Calculated properties

HSEsol run on triclinic MoBr2Cl4 (P-1) finished: average volume per atom = 27.4 A^3/atom
r2SCAN run on tetragonal KBaFeH7 (P-4), spin-unpolarized finished: average volume per atom = 12.8 A^3/atom
r2SCAN run on cubic LiCa2Ir (Fm-3m) finished: average volume per atom = 21.8 A^3/atom
r2SCAN run on Cu2ZnGeSe4 (Pc) finished: average volume per atom = 21.8 A^3/atom; vs observed: Cu2ZnGeSe4 (I-42m): volume 21.73 Å³/atom (diffraction)